Calculated properties

r2SCAN, for the best-conducting or the mean polarisation gives Nb₂O₃N in Imm2, no. 44 an energy of the lowest plasmon for the best-conducting or the mean polarisation of 2.03 eV. r2SCAN+U gives KAgV₂Te₂O₁₂ in Cc, no. 9 a magnetic moment of 0.00 μB/atom. r2SCAN meta-GGA gives tetraindium triselenide(100) in Pnnm, no. 58 an ionization potential of 5.14 eV. r2SCAN+rVV10 predicts that orthorhombic germanium monosulfide in Pnma, no. 62 has a volume of 20.9 Å³/atom. In experiments on it, the volume is 20.54 Å³/atom (diffraction). r2SCAN+rVV10 gives Mg₃CdPo₄ in P3̄m1, no. 164 a formation energy of -0.58 eV/atom. r2SCAN meta-GGA gives the strontium copper silicide SrCu₂Si₂ in I4/mmm, no. 139 (spin-orbit: if heavy) a resistivity at 300 K of a square wire 8 nm wide in r2SCAN, with any correction for spin-orbit coupling of 18.5 μΩ cm. r2SCAN meta-GGA gives wurtzite lithium fluoride in P6₃mc, no. 186 a largest coupling of a longitudinal thickness vibration of 24.9 %, a largest longitudinal piezoelectric strain coefficient of 31.1 pC/N, a largest longitudinal piezoelectric stress coefficient of 0.98 C/m², a largest transverse coefficient e31,f of a clamped film of 1.04 C/m², a largest longitudinal piezoelectric voltage coefficient of 376.7 mV m/N and a largest harvesting figure e31,f²/ε of 19.7 GPa. r2SCAN meta-GGA predicts that MgO2 in P-6m2 has a volume of 10.1 Å³/atom.